Nb6NiZn (space group Pm-3)
functional: PET-OMat-S (machine-learned potential)
formation energy from the elements: -0.03 eV/atom

WTaS2Se2, sheet, +1.6% in-plane uniaxial strain perpendicular to the shortest lattice vector, other dimensions fixed
functional: r2SCAN meta-GGA
remark: doubtful
work function Φ: 5.74 eV

Al2AsSb (space group P3m1)
functional: GW (G0W0 from PBE)
calculated band gap Eg: 1.27 eV

AlGa2P3 (space group Imm2)
functional: SevenNet-l3i5 (machine-learned potential)
K0: 78 GPa

Pt2GeSi (space group Pmma), +1% isotropic strain within the (001) plane
functional: GGA-PBEsol
calculated band gap Eg: 0.00 eV

W3O (space group P-31c)
functional: GGA-PBEsol
atomic volume: 13.4 Å³ per atom

cubic diamond (C), +3% isotropic strain within the (001) plane
functional: GGA-PBEsol
total (electronic + ionic) dielectric constant: 6.0
experiment: C (diamond, Fd-3m): static permittivity 5.5 (undoped)

LuLaSn6 (space group P4/mmm)
functional: GGA-PBE
formation energy from the elements: -0.46 eV/atom

AuScGe (space group P63mc)
functional: r2SCAN meta-GGA
cell length a: 4.325 angstrom
cell parameter along the c axis: 6.916 angstrom
ρ: 9.324 g/cm^3
mean NN distance: 2.677 angstrom
smallest first-neighbour distance of germanium: 2.596 angstrom
maximum first-shell Ge–neighbour separation r_max: 3.237 angstrom
experiment: a = 4.308, c = 6.846 Å (diffraction)

ZnSiN2 (space group P3m1), -0.5% uniaxial deformation along [0001]
functional: GW (G0W0 from LDA)
calculated Eg (direct): 2.043 eV

α-MoCl3 (space group C2/m)
functional: rVV10
cell length a: 6.148 angstrom
b: 9.855 angstrom
cell parameter along the c axis: 6.303 angstrom
ρ: 3.695 g/cm^3
mean NN distance: 2.433 angstrom
β (conventional cell): 107.8 deg
experiment: a = 6.112, b = 9.782, c = 6.315 Å (300 K, powder X-ray diffraction, on the paper's own axes), density 3.74 g/cm³ (α)

PbSnO3 (space group Pm-3m)
functional: GGA-PBEsol
atomic volume: 15.0 Å³ per atom
experiment: PbSnO3 (Fd-3m): volume 15.39 Å³/atom (diffraction)

CoCO3 (space group R-3c), +3% uniaxial strain along [0001]
functional: r2SCAN meta-GGA
largest single-site spin moment (m_max): 2.591 Bohr magnetons
strain energy: 3.167 meV/atom
stress along the uniaxial loading direction (positive for tension): 3.649 GPa

Ti3ZrO8 (space group P-4m2), -0.75% uniaxial deformation along [110]
functional: rigid-ion Morse (force field)
strain energy: 0.462 meV/atom
stress along the uniaxial loading direction (positive for tension): -1.615 GPa

Co7Hf4Ge6 (space group Im-3m)
functional: GGA-PBE
largest single-site spin moment (m_max): 0.000 Bohr magnetons

Ru2CoNi (space group P4/mmm)
functional: GGA-PBE
calculated band gap Eg: 0.00 eV